Formula, Symmetry, Functional, Remark, Result, expt.
rhombohedral Zr4N3, "R-3m, no. 166", r²SCAN, the magnetic order is undecided, maximum atomic magnetic moment μ_max 0.11 μB; magnetization 0.08 T; absolute spin polarisation at the Fermi level 14 %; ferromagnetic stabilization energy relative to the lowest competing magnetic order 3 meV per magnetic atom, -
Fe2MnGe, Fm-3m, r²SCAN, -, maximum atomic magnetic moment μ_max 2.97 μB; magnetization 0.00 T; absolute spin polarisation at the Fermi level 0.00 %; ferromagnetic stabilization energy relative to the lowest competing magnetic order -109 meV per magnetic atom, "Fe2MnGe (alloy, P63/mmc): saturation moment per atom = 1.275 μB (10 K, SQUID magnetometry up to 5 T)"
tetragonal CaMnGe, "P4/nmm, no. 129", r²SCAN, -, maximum atomic magnetic moment μ_max 3.91 μB; magnetization 0.00 T; ferromagnetic stabilization energy relative to the lowest competing magnetic order -322 meV per magnetic atom, "ordered moment = 3.8 μB (powder, for Mn, neutron diffraction)"
CuPtF6, P-1, r²SCAN, the magnetic order is undecided, maximum atomic magnetic moment μ_max 0.77 μB; magnetization 0.12 T; ferromagnetic stabilization energy relative to the lowest competing magnetic order 1 meV per magnetic atom, -
Ba2SrCoV2F14, C2/c, r²SCAN+U, -, maximum atomic magnetic moment μ_max 2.62 μB; magnetization 0.00 T; ferromagnetic stabilization energy relative to the lowest competing magnetic order -4 meV per magnetic atom, -
rhombohedral CaNi4O8, "R-3m, no. 166", r²SCAN, -, maximum atomic magnetic moment μ_max 1.66 μB; magnetization 0.00 T; ferromagnetic stabilization energy relative to the lowest competing magnetic order -5 meV per magnetic atom, -
tetragonal MnAl3, "I4/mmm, no. 139", r²SCAN, -, maximum atomic magnetic moment μ_max 2.90 μB; magnetization 0.00 T; absolute spin polarisation at the Fermi level 0.00 %; ferromagnetic stabilization energy relative to the lowest competing magnetic order -39 meV per magnetic atom, -
orthorhombic Gd3AlS6, "Cmc2_1, no. 36", r²SCAN, the magnetic order is undecided, maximum atomic magnetic moment μ_max 6.97 μB; magnetization 0.00 T; ferromagnetic stabilization energy relative to the lowest competing magnetic order -1 meV per magnetic atom, -
cubic Ti3Zn3N, "Fd-3m, no. 227", r²SCAN, the magnetic order is undecided, maximum atomic magnetic moment μ_max 0.19 μB; magnetization 0.00 T; absolute spin polarisation at the Fermi level 0.00 %; ferromagnetic stabilization energy relative to the lowest competing magnetic order -1 meV per magnetic atom, -
orthorhombic Zr2Co2Zn, "Immm, no. 71", r²SCAN, -, maximum atomic magnetic moment μ_max 0.93 μB; magnetization 0.00 T; absolute spin polarisation at the Fermi level 0.00 %; ferromagnetic stabilization energy relative to the lowest competing magnetic order -7 meV per magnetic atom, -
monoclinic ZrFe3Ge2, "P2_1/m, no. 11", r²SCAN, -, maximum atomic magnetic moment μ_max 2.93 μB; magnetization 1.02 T; absolute spin polarisation at the Fermi level 14 %; ferromagnetic stabilization energy relative to the lowest competing magnetic order 11 meV per magnetic atom, -
NH4Cu4(PO3F)4Cl, P4/nmm, r²SCAN+U+rVV10, -, maximum atomic magnetic moment μ_max 0.75 μB; magnetization 0.00 T; ferromagnetic stabilization energy relative to the lowest competing magnetic order -5 meV per magnetic atom, -
monoclinic Ca3Mn2WO9, "P2_1/c, no. 14", r²SCAN+U, the magnetic order is undecided, maximum atomic magnetic moment μ_max 3.42 μB; magnetization 0.54 T; ferromagnetic stabilization energy relative to the lowest competing magnetic order 2 meV per magnetic atom, -
orthorhombic MnFe4Si3, "Amm2, no. 38", r²SCAN, the magnetic order is undecided, maximum atomic magnetic moment μ_max 3.17 μB; magnetization 1.32 T; absolute spin polarisation at the Fermi level 54 %; ferromagnetic stabilization energy relative to the lowest competing magnetic order 1 meV per magnetic atom, "MnFe4Si3 (alloy, P63/mcm): saturation moment per atom = 0.9523 μB (20 K, vibrating-sample magnetometry)"
orthorhombic TbCrGeO5, "Pbam, no. 55", r²SCAN+U, 4f moments left out, maximum atomic magnetic moment μ_max 2.37 μB; magnetization 0.00 T; ferromagnetic stabilization energy relative to the lowest competing magnetic order -38 meV per magnetic atom, -
hexagonal Co3Ga, "P6_3/mmc, no. 194", r²SCAN, -, maximum atomic magnetic moment μ_max 1.80 μB; magnetization 1.29 T; absolute spin polarisation at the Fermi level 74 %, -
monoclinic Co5Ni, "C2/m, no. 12", r²SCAN, -, maximum atomic magnetic moment μ_max 1.97 μB; magnetization 1.79 T; absolute spin polarisation at the Fermi level 71 %; ferromagnetic stabilization energy relative to the lowest competing magnetic order 130 meV per magnetic atom, -
orthorhombic ErMnAl, "Imma, no. 74", r²SCAN, 4f moments left out, maximum atomic magnetic moment μ_max 3.72 μB; magnetization 0.00 T; absolute spin polarisation at the Fermi level 0.00 %; ferromagnetic stabilization energy relative to the lowest competing magnetic order -60 meV per magnetic atom, -
NbV2O7, Pa-3, r²SCAN, the magnetic order is undecided, maximum atomic magnetic moment μ_max 0.26 μB; magnetization 0.06 T; absolute spin polarisation at the Fermi level 60 %; ferromagnetic stabilization energy relative to the lowest competing magnetic order 4 meV per magnetic atom, -
hexagonal Ti5Al3N, "P6_3/mcm, no. 193", r²SCAN, -, maximum atomic magnetic moment μ_max 0.44 μB; magnetization 0.00 T; absolute spin polarisation at the Fermi level 0.00 %; ferromagnetic stabilization energy relative to the lowest competing magnetic order -6 meV per magnetic atom, -
hexagonal Gd2Ru3Al, "P6_3/mmc, no. 194", r²SCAN, -, maximum atomic magnetic moment μ_max 7.25 μB; magnetization 1.31 T; absolute spin polarisation at the Fermi level 8 %; ferromagnetic stabilization energy relative to the lowest competing magnetic order -55 meV per magnetic atom, -
Dy6NpO12, R-3, r²SCAN, 4f moments left out; the magnetic order is undecided, maximum atomic magnetic moment μ_max 1.02 μB; magnetization 0.04 T; ferromagnetic stabilization energy relative to the lowest competing magnetic order 0.0 meV per magnetic atom, -
cubic MnCu4Sn, "F-43m, no. 216", r²SCAN, -, maximum atomic magnetic moment μ_max 4.25 μB; magnetization 0.00 T; absolute spin polarisation at the Fermi level 0.00 %; ferromagnetic stabilization energy relative to the lowest competing magnetic order -60 meV per magnetic atom, "ordered moment = 4.7 μB (for Mn, at 22 K, by neutron diffraction)"
cubic CaFe3Ti4O12, "Im-3, no. 204", r²SCAN+U, the magnetic order is undecided, maximum atomic magnetic moment μ_max 3.42 μB; magnetization 0.67 T; ferromagnetic stabilization energy relative to the lowest competing magnetic order 0.0 meV per magnetic atom, "ordered moment = 3.78 μB (for Fe, 1.5 K, neutron powder diffraction)"